DFT results

GaAlP2 [P-4m2], on the lattice of GaAlAs2 | PBEsol | Voigt–Reuss–Hill shear modulus: 44.65 GPa | E_VRH: 102.9 GPa | elastic modulus C11: 114.8 GPa | elastic modulus C12: 6.55 GPa | elastic modulus C13: 26.78 GPa
Ag3SiP7 [P21/m] | PET-OMat-S (machine-learned potential) | Voigt–Reuss–Hill shear modulus: 33.66 GPa | E_VRH: 86.84 GPa | Poisson's ratio (Voigt–Reuss–Hill average): 0.290 | aggregate compressional wave velocity VP: 5.034 km/s | polycrystalline transverse sound velocity: 2.738 km/s | Debye temperature ΘD from the average sound velocity: 340.1 K
t-hafnium oxide | r2SCAN | Voigt–Reuss–Hill shear modulus: 64.31 GPa | E_VRH: 174.5 GPa | elastic modulus C11: 396.0 GPa | elastic modulus C12: 247.2 GPa | elastic modulus C13: 71.84 GPa [lab value: HfO2 (P21/c): shear modulus = 109.2 GPa (powder, sonic resonance at room temperature); HfO2 (phase not stated): Young's modulus = 220 GPa]
WO3 (tungsten trioxide) [Pm-3m, #221] | PET-MAD-S 1.6 (machine-learned potential) | Voigt–Reuss–Hill shear modulus: 118.2 GPa | E_VRH: 301.0 GPa | elastic modulus C11: 576.0 GPa | elastic modulus C12: 42.86 GPa | elastic modulus C44: 63.73 GPa | Poisson's ratio (Voigt–Reuss–Hill average): 0.273
Ca2KRbF6 [Fm-3m, #225] | SevenNet-l3i5 (machine-learned potential) | Voigt–Reuss–Hill shear modulus: 26.46 GPa | E_VRH: 66.60 GPa | elastic modulus C11: 100.6 GPa | elastic modulus C12: 18.67 GPa | elastic modulus C44: 19.61 GPa | Poisson's ratio (Voigt–Reuss–Hill average): 0.259
Al6NiCu2Ru3 [Cmmm, #65] | PET-OMat-S (machine-learned potential) | Voigt–Reuss–Hill shear modulus: 91.13 GPa | E_VRH: 229.4 GPa | Poisson's ratio (Voigt–Reuss–Hill average): 0.259 | aggregate compressional wave velocity VP: 6.416 km/s | polycrystalline transverse sound velocity: 3.659 km/s | Debye temperature ΘD from the average sound velocity: 511.9 K
wurtzite InP [P63mc] | revPBE+D3(BJ) | Voigt–Reuss–Hill shear modulus: 30.43 GPa | E_VRH: 79.29 GPa | elastic modulus C11: 110.8 GPa | elastic modulus C12: 50.40 GPa | elastic modulus C13: 37.28 GPa [lab value: InP (F-43m): Young's modulus = 89 GPa; InP (zincblende, F-43m): shear modulus = 36.5 GPa (isotropic polycrystal average)]
zinc-blende SiGe | GFN1-xTB (tight binding) | Voigt–Reuss–Hill shear modulus: 39.28 GPa | E_VRH: 100.6 GPa | total energy with respect to the Imm2 structure: 12.74 meV per atom | Poisson's ratio (Voigt–Reuss–Hill average): 0.281 | Vickers hardness (empirical model): 5.932 GPa
CuSn [P63/mmc], on the lattice of AuSn | PET-OMat-S (machine-learned potential) | Voigt–Reuss–Hill shear modulus: 16.70 GPa | E_VRH: 43.34 GPa | elastic modulus C11: 57.84 GPa | elastic modulus C12: 22.70 GPa | elastic modulus C13: 24.51 GPa | elastic modulus C33: 62.19 GPa
GeSSe [C2/m, #12] | LDA | Voigt–Reuss–Hill shear modulus: 21.74 GPa | E_VRH: 55.36 GPa | Poisson's ratio (Voigt–Reuss–Hill average): 0.273
rock-salt gallium nitride [Fm-3m, #225] | PBE | Voigt–Reuss–Hill shear modulus: 140.3 GPa | E_VRH: 344.5 GPa | energy relative to wurtzite: 479.3 meV per atom | Poisson's ratio (Voigt–Reuss–Hill average): 0.228 | aggregate compressional wave velocity VP: 7.465 km/s [lab value: GaN (P63mc): Young's modulus = 323 GPa (single crystal, 298 K), Poisson's ratio = 0.18 (single crystal, 298 K), longitudinal speed of sound = 7.799 km/s (single crystal, average of measured single-crystal elastic constants); GaN (wurtzite, P63mc): shear modulus = 121 GPa (single crystal, indentation)]
GaSb3SeTe5 [Pm] | PET-OMat-S+D3(BJ) (machine-learned potential) | Voigt–Reuss–Hill shear modulus: 13.71 GPa | E_VRH: 36.17 GPa | Poisson's ratio (Voigt–Reuss–Hill average): 0.319 | aggregate compressional wave velocity VP: 2.816 km/s | polycrystalline transverse sound velocity: 1.451 km/s | Debye temperature ΘD from the average sound velocity: 156.8 K
Hf2ScKO6 [Amm2, #38] | MACE-MPA-0 (machine-learned potential) | Voigt–Reuss–Hill shear modulus: 64.11 GPa | E_VRH: 165.7 GPa | Poisson's ratio (Voigt–Reuss–Hill average): 0.293 | aggregate compressional wave velocity VP: 5.873 km/s | polycrystalline transverse sound velocity: 3.180 km/s | Debye temperature ΘD from the average sound velocity: 437.7 K
Hf2ZnMnO6 [R3, #146] | PET-OMat-S (machine-learned potential) | Voigt–Reuss–Hill shear modulus: 44.17 GPa | E_VRH: 120.3 GPa | elastic modulus C11: 273.5 GPa | elastic modulus C12: 144.6 GPa | elastic modulus C13: 83.47 GPa | elastic modulus C33: 183.0 GPa
GeSiS2Se2 [C2, #5] | PET-OMat-S (machine-learned potential) (remark: doubtful: it relaxed to a cell whose proportions differ from the given one's by over 8%) | Voigt–Reuss–Hill shear modulus: 12.89 GPa | E_VRH: 30.91 GPa | Poisson's ratio (Voigt–Reuss–Hill average): 0.199 | aggregate compressional wave velocity VP: 3.203 km/s | polycrystalline transverse sound velocity: 1.963 km/s | Debye temperature ΘD from the average sound velocity: 215.8 K
Tl3Gd [Pm-3m, #221] | PET-OMat-S (machine-learned potential) | Voigt–Reuss–Hill shear modulus: 21.82 GPa | E_VRH: 56.41 GPa | elastic modulus C11: 64.43 GPa | elastic modulus C12: 35.79 GPa | elastic modulus C44: 28.94 GPa | Poisson's ratio (Voigt–Reuss–Hill average): 0.293